DFT results

K2Mg3Ga3 (R3m), neutral Mg vacancy (next to 4 Ga, 4 K and 6 Mg), 32-atom cell, from the pure elements by DFT-r2SCAN (remark: doubtful: it includes the strain energy of another functional's geometry) => formation energy 0.0 eV
MoSeTe (P-3m1), sheet, 2 layers by PBE+D3(BJ) => cleavage energy E<sub>cl</sub> 0.6 J m⁻²
Ga<sub>4</sub>PN<sub>3</sub> (#215), neutral nitrogen-on-phosphorus antisite (NP), 64-atom cell, from the pure elements by r²SCAN+D3(BJ) => formation energy -1.7 eV
MoP<sub>4</sub>(001) (#15), 8.2 Å film by DFT (LDA) => density of states within about 0.2 eV of the Fermi energy 0.391 states/eV per atom
ordered In<sub>0.4</sub>Al<sub>0.6</sub>P(100) (#44), 4.0 Å film by HSE06@PBE => electron affinity 3.5 eV
TaWO<sub>4</sub>(100) (#65), 3.5 Å film by DFT-PBEsol => density of states within about 0.2 eV of the Fermi energy 0.611 states/eV per atom
ordered W<sub>0.75</sub>Mo<sub>0.25</sub>S<sub>2</sub> (#25), neutral vacancy on the sulfur sublattice (VS) (site 4 of 4), 24-atom cell, from the pure elements by DFT-PBEsol (remark: doubtful: it includes the strain energy of another functional's geometry) => formation energy 3.3 eV
w-InN(10-10), 6.1 Å film by PBE+D3 => ionization potential 5.2 eV
Pb<sub>6</sub>S<sub>5</sub>Se(110) (#10), 7.4 Å film by MACE-MPA-0 (machine-learned potential) => surface formation energy 0.3 J m⁻²
GaAlN2, (100) film, about 10 Å thick ({11-20} on the underlying hexagonal axes) by HSE06@PBE => ionization potential 6.8 eV
CsCl-type SiCo(110) (#221), 9.8 Å film by DFT-r2SCAN (remark: doubtful) => work function Φ 4.8 eV; vs expt.: SiCo (P213): work function 4.87 eV (polycrystal)
PbCdSnTe<sub>3</sub> (#156), neutral vacancy on the tellurium sublattice (VTe) (next to 3 Pb and 3 Sn), 24-atom cell by rev-vdW-DF2 => density of states within about 0.4 eV of the Fermi energy 0.272 states/eV per atom
Cu<sub>2</sub>Ag<sub>2</sub>In<sub>3</sub>Sn (#25) by DFT-PBE => density of states within about 0.4 eV of the Fermi energy 0.339 states/eV per atom, alloy formation enthalpy from the Pmm2 parent compounds Cu<sub>4</sub>In<sub>3</sub>Sn and Ag<sub>4</sub>In<sub>3</sub>Sn 27.73 meV atom⁻¹
B2 RhAl by DFT-r2SCAN => enthalpy of formation -1.2 eV atom⁻¹; vs expt.: formation enthalpy -212.7 kJ/mol, or -1.102 eV/atom (powder, direct synthesis calorimetry)
corundum V<sub>2</sub>O<sub>3</sub>(0001) (#167), 4.7 Å film by RPBE => density of states within about 0.2 eV of the Fermi energy 0.619 states/eV per atom, degree of spin polarisation around E<sub>F</sub> 95.49 %, largest local spin magnetic moment μ<sub>spin</sub> 1.916 μB
ordered Mg<sub>0.5</sub>Zn<sub>0.5</sub>Si<sub>0.5</sub>Ge<sub>0.5</sub>O<sub>3</sub> (#146) by rigid-ion Morse (force field) => single-crystal elastic constant C44 59.37 GPa, highest Γ-point phonon frequency of the simulation cell 893.8 cm^-1, alloy formation enthalpy from the R3 parent compounds MgZnGe<sub>2</sub>O<sub>6</sub> and MgZnSi<sub>2</sub>O<sub>6</sub> 6.721 meV atom⁻¹, isotropic Poisson ratio (VRH) 0.305, speed of sound (longitudinal, polycrystalline) 7.840 km/s, isotropic aggregate V<sub>S</sub> 4.153 km/s